Computed values

ScIrRu2 [P4/mmm, no. 123] | PBEsol+SOC | theoretical bandgap: 0.00 eV
NiCu [Pm-3m, no. 221] | GW (G₀W₀@PBEsol) | D(E) averaged from about 0.2 eV below to about 0.2 eV above EF: 1.702 states/eV per atom | spin polarization near EF: -53.29 %
Sr4CuAuAs2 [P4/mmm, no. 123] | r2SCAN | atomic volume: 27.2 Å³/atom
Nb5MnIr4 [P4/mmm] | PET-OMat-S (machine-learned potential) (remark: without LO-TO splitting) | highest-frequency Γ mode without LO–TO splitting: 224 cm^-1
Cr2ZnN [P6_3/mmc, no. 194] | MS0 | D(E) averaged from about 0.2 eV below to about 0.2 eV above EF: 0.834 states/eV per atom
Co4Al3Ni [Immm, no. 71], keeping the Co4Pt3Ni lattice | PBEsol | D(E) averaged from about 0.2 eV below to about 0.2 eV above EF: 1.232 states/eV per atom | spin polarization near EF: -44.33 % | maximum site-projected spin moment: 0.989 Bohr magnetons
SiO2 [P6322] | PBEsol+D3(BJ) | theoretical min. direct gap: 5.649 eV; vs observed: SiO2 (P42/mnm): optical gap = 8.75 eV (single crystal, 290 K, optical absorption threshold)
ScGaV2O8 [P-1, no. 2] | PET-OMAD-S (machine-learned potential) | atomic volume: 10.1 Å³/atom
AgNCO [R3m, no. 160] | HSE06 | lowest zone-centre optic mode frequency (negative when imaginary): 55.33 cm^-1
CsCr5Se8 [C2/m], at 0.5 GPa | r2SCAN (remark: doubtful) | theoretical bandgap: 0.40 eV
Nb2TiVO8 [Cmmm, no. 65] | PET-OMat-S (machine-learned potential) (remark: without LO-TO splitting) | highest-frequency Γ mode without LO–TO splitting: 694 cm^-1
YCuAl4Ge2 [R-3m, no. 166] | r2SCAN | bulk elastic modulus: 90 GPa
Ba2SrTlO [P4/mmm, no. 123] | HSE06 (remark: without LO-TO splitting) | highest-frequency Γ mode without LO–TO splitting: 240 cm^-1
ZnBe2S2Se [C222, no. 21] | r2SCAN | theoretical bandgap: 2.17 eV
anatase TiO2 [I41/amd], -1% biaxial strain in the (001) plane | PET-OMat-S (machine-learned potential) | atomic volume: 11.7 Å³/atom; vs observed: unstrained TiO2 (I41/amd): volume = 12.01 Å³/atom (diffraction)
C6H4ClBi3 [P-1, no. 2] | PET-MAD-S 1.6+D3(BJ) (machine-learned potential) | atomic volume: 17.2 Å³/atom